Simulation summary

When Ca₄OF₆ (space group P4₂/nmc) is calculated with DFT (PBEsol), the formation energy is -3.78 eV per atom. When AlIn₃N₄ (space group P4̄3m) is calculated with DFT (PBEsol), the bulk modulus B is 150 GPa. We ran revPBE+D3(BJ) on a (101̄0)-oriented MgZnSe₂ surface (space group R3̄m) (7.7 Å thin film) and found that its electron affinity χ is 4.37 eV. When the V_O (q = 0) defect (next to 2 W) in WO₃ (space group P4/nmm) (biaxial ε∥ = -0.8% on (001), 32 atoms/cell) is calculated with DFT (LDA), the average outward displacement of the defect's nearest neighbors is 0.121 angstrom and the maximum displacement of a host atom from its unrelaxed position is 0.213 angstrom. When a neutral Sb interstitial in Al4Sb3P (space group P-43m) (32-atom cell) is calculated with DFT (LDA) (remark: doubtful), the net μ_spin per cell is 0.247 μ_B and the max. atomic spin moment ms is 0.031 μ_B. We ran DFT (LDA) on TiS3 (space group P21/m) and found that its bulk modulus B is 49 GPa. When a (110)-oriented CsCl-type LuAu surface (9.8 Å thin film) is calculated with DFT (r2SCAN), the work function φ is 3.59 eV. We ran DFT (PBEsol) on a (001)-oriented MgSnO₃ surface (space group C2/m) (6.0 Å thin film) and found that its electron affinity χ is 4.79 eV. When Be6Te5S (space group Cm) is calculated with PET-MAD-S 1.6 (machine-learned potential), the formation energy is -0.56 eV per atom. As measured, KLaTiO4 (P4/nmm) has a volume of 14.20 Å³/atom (298 K, diffraction). We ran DFT (PBEsol) on Ruddlesden–Popper KLaTiO₄ and found that its mean atomic volume is 14.0 Å3/atom. When the I_S defect in HfSSe (space group P3̄m1) (substituted fraction x = 1/8) is calculated with DFT (LDA), the computed maximum gap around the Fermi energy is 0.372 eV and the computed electronic gap between occupied and empty levels is 0.000 eV. We ran DFT (PBE) on MoSeTe (space group P63mc) (remark: doubtful: it includes the strain energy of another functional's geometry) and found that its formation energy is -0.44 eV per atom. When the Al_Pt (q = 0) defect in B20 AlPt (32-atom host supercell) is calculated with DFT (PBE), the density of states within about 0.4 eV of the Fermi energy is 0.173 states/eV per atom. When a sheet of W2SeTe3 (space group Pm) (2 layers) is calculated with optB88-vdW (remark: doubtful), the work function φ is 4.92 eV. We ran DFT (r2SCAN) on Co4Ni2PtCu5 (space group Pmm2) (remark: doubtful: it includes the strain energy of another functional's geometry) and found that its energy of mixing ΔE_mix (reference states: Co₄Ni₃Cu₅ and Co₄Pt₃Cu₅, both in space group Pmm2) is -2.552 meV atom⁻¹. We ran DFT (r2SCAN) on YSc₃InN₅ (space group I4mm) and found that its lowest Γ-point phonon frequency excluding acoustic modes (imaginary reported as negative) is 103.5 1/cm. When SnSi₇ (space group P4̄3m) is calculated with BLYP, the formation energy is 0.10 eV per atom. When Ga₃Al₃N₂P₄ (space group Cm) is calculated with DFT (LDA), the lattice parameter along the a axis is 13.33 angstrom, the unit cell dimension b is 3.602 angstrom, the lattice constant c is 8.617 angstrom and the β angle of the conventional unit cell is 106.2 °. When the Znᵢ (q = 0) defect in Cd₂Zn₃S₅ (space group Cm) (30-atom supercell, elemental reference states) is calculated with PBEsol+D3(BJ) (remark: doubtful: it includes the strain energy of another functional's geometry), the defect formation enthalpy ΔHf is 2.09 eV. When a (112̄0)-oriented GaAl₂P₃ surface (space group P3m1) (5.8 Å thin film) is calculated with revPBE, the electron affinity χ is 4.96 eV. We ran DFT (PBEsol) on a (10-10) film of TiMoN2 (about 7 Å thick) and found that its work function φ is 4.31 eV. We ran AM05 on In₃GaAl₂N₆ (space group Cm) and found that its computed E_gap is 0.80 eV. We ran DFT (PBEsol) on the Zr_Sc defect (site 1 of 2) in Y₂Sc₃N₅ (space group C2/m) (substituted fraction x = 1/9) (remark: doubtful) and found that its energy of substitution is -0.65 eV. When a (100)-oriented BaRhAgAs₂ surface (space group I4̄m2) (8.9 Å thin film) is calculated with DFT (PBEsol) (remark: doubtful: it includes the strain energy of another functional's geometry), the surface formation energy is 0.58 J/m2. When a (110)-oriented TaNbC₂ surface (space group P4/mmm) (8.9 Å thin film) is calculated with DFT (PBEsol) (remark: doubtful: it includes the strain energy of another functional's geometry), the surface formation energy is 1.70 J/m2. We ran MACE-MPA-0 (machine-learned potential) on a (001)-oriented Sr₂MnO₄ surface (space group I4/mmm) (12.5 Å thin film) (remark: not the ground state) and found that its surface formation energy is 0.48 J/m2. When the V_Sn (q = 0) defect (site 3 of 3) in CdSn₅O₆ (space group Pmm2) (24-atom host supercell) is calculated with r2SCAN+D3(BJ), the density of states within about 0.4 eV of the Fermi energy is 0.144 states/eV per atom. When C substituting for N (next to 4 Cr and 2 Ti) in ZrTi3Cr2N6 (space group P2/m) (8.33% C) is calculated with DFT (PBEsol), the lattice parameter along the a axis is 5.211 angstrom, the unit cell dimension b is 3.016 angstrom, the lattice constant c is 7.252 angstrom, the average distance from the impurity site to the 6 nearest atoms is 2.104 angstrom and the volumetric strain based on volume per atom is 0.420 %. When a (110)-oriented LiGe₂N₃ surface (space group Cmc2₁) (4.8 Å thin film) is calculated with DFT (r2SCAN), the electron affinity χ is 2.98 eV. When Na₄MgTe₂Cl₂ (space group I4/mmm) is calculated with PET-OMat-S+D3(BJ) (machine-learned potential), the shear modulus (VRH average) is 17.97 GPa, the Hill Young's modulus EH is 45.35 GPa, the elastic stiffness constant C11 is 63.23 GPa, the elastic stiffness constant C12 is 22.13 GPa, the elastic stiffness constant C13 is 15.64 GPa and the elastic stiffness constant C33 is 54.21 GPa. When a neutral S-on-Se antisite (next to 2 Hf and 1 Zr) in HfZrS2Se2 (space group Pm) (24-atom cell, from the pure elements) is calculated with r2SCAN+D3(BJ), the defect formation enthalpy ΔHf is -0.46 eV. We ran SevenNet-l3i5+D3(BJ) (machine-learned potential) on the O_N defect (site 2 of 6) in AlInN₂ (space group P3m1) (substituted fraction x = 1/24) and found that its energy of substitution is -3.58 eV.